| Compound | Space group | Case | lab value | Functional | Remark | Result |
|---|---|---|---|---|---|---|
| CuPt-ordered Ga0.5Al0.5As | R3m, No. 160 | (0001) plane strained biaxially by +3.6%, remaining dimensions unchanged | - | SCAN | - | calculated min. direct gap 0.503 eV |
| HfZrTiN3 | P3m1, No. 156 | -1.5% (0001) biaxial strain | - | PBEsol | - | cell parameter a 3.089 Å; lattice parameter c 7.741 Å; ρ_calc 9.334 g/cm³; mean NN distance 2.178 Å; shortest Zr–neighbor distance in the first coordination shell 2.244 Å; longest Zr–neighbour distance in the first coordination sphere 2.270 Å |
| defect chalcopyrite ZnGa2S4 | I-4, No. 82 | - | - | PBEsol | - | calculated band gap 2.25 eV |
| Ge2SbAuTe5 | P3m1, No. 156 | - | - | r2SCAN+rVV10 | doubtful: it includes the strain energy of another functional's geometry | formation energy from the elements -0.02 eV/atom |
| SnO | - | sheet | - | r2SCAN | - | cell parameter a 3.327 Å; mean NN distance 2.113 Å; thickness d from the bottommost to the topmost atom 2.607 Å |
| Sn2FeNbO6 | P4/mmm, No. 123 | - | - | LDA | - | magnetization M 0.26 μ_B/atom |
| Al3GaP4 | Cm | - | - | HSE06@PBE | - | calculated min. direct gap 2.478 eV |
| GeSi7C7Sn | P3m1, No. 156 | -1% uniaxial strain parallel to [0001] | - | PBEsol | - | calculated band gap 0.00 eV |
| WMo3S6Se2 | Cm, No. 8 | at 1.5 GPa | - | LDA | - | orientationally averaged effective hole mass (harmonic average) 0.694 m0 |
| ordered AlP0.5As0.5 | P3m1, No. 156 | +1.2% (0001) biaxial strain | - | PBE | without LO-TO splitting | ω_max(Γ) 399 cm^-1 |
| orthorhombic ZnSb | Pbca | at 2 GPa | ZnSb (Pbca) at ambient pressure: band gap = 0.5 eV | LDA | - | calculated band gap 0.19 eV |
| NbSiC2 | P3m1, No. 156 | - | - | PW91 | - | formation energy from the elements 0.00 eV/atom |
| ferroelectric LiNbO3 | R3c, No. 161 | - | - | PBEsol | - | total-energy difference E − E_C2/m -49.48 meV/atom |
| ordered Ba0.5Sr0.5F2 | Pmn2_1, No. 31 | applied [010]–[100] shear of +2.4% | - | PBEsol | - | calculated min. direct gap 6.621 eV |
| Mn3Cu3ZnAl5 | P4mm, No. 99 | +0.8% uniaxial strain parallel to [100] | - | PET-OMat-S (machine-learned potential) | - | mean atomic volume 13.2 Å^3/atom |
| TlF | Fm-3m, No. 225 | - | - | r2SCAN | - | orientationally averaged effective hole mass (harmonic average) 0.467 m0 |
| sinoite (Si2N2O) | - | -1% uniaxial strain parallel to [001] | - | GW (G0W0@PBE) | - | calculated band gap 7.16 eV |
| Sc2CO | R-3m | +0.8% biaxial strain in the (0001) plane | - | PBEsol | - | near-Fermi-level density of states (DOS, window half-width ≈ 0.2 eV) 0.084 states/eV per atom; energy relative to the unstrained structure 1.664 meV/atom; average in-plane normal stress (+ tensile, − compressive) 3.105 GPa |
| ZnSnO3 | R32, No. 155 | at 10 GPa | ZnSnO3 (phase not stated): band gap = 3.5 eV (1e+20 carriers per cm³) | PBE0@PBE | - | calculated band gap 4.06 eV |
| NiRhCl6 | C2, No. 5 | - | - | PBE | - | magnetization M 0.13 μ_B/atom |
| ordered W0.5Mo0.5O3 | Pmm2, No. 25 | +0.5% (010) biaxial strain | - | PBE | - | longest Mo–neighbour distance in the first coordination sphere 1.922 Å; out-of-plane strain normal to (010) -0.176 % |
| Ta3SeI7 | P63mc | at 8 GPa | - | PBE+D3(BJ) | - | cell parameter a 7.251 Å; lattice parameter c 12.43 Å; ρ_calc 8.860 g/cm³; mean NN distance 2.678 Å; shortest Ta–neighbor distance in the first coordination shell 2.515 Å; longest Ta–neighbour distance in the first coordination sphere 2.901 Å |
| TiO2 | P4_2/mnm, No. 136 | with the lattice vectors of GeO2 | unstrained TiO2 (rutile, P42/mnm): smallest direct gap = 3.2 eV | GW (G0W0@PBE) | - | calculated min. direct gap 3.556 eV |
| CdHgSeTe | Pmm2 | - | - | PW91 | - | formation energy from the elements -0.37 eV/atom |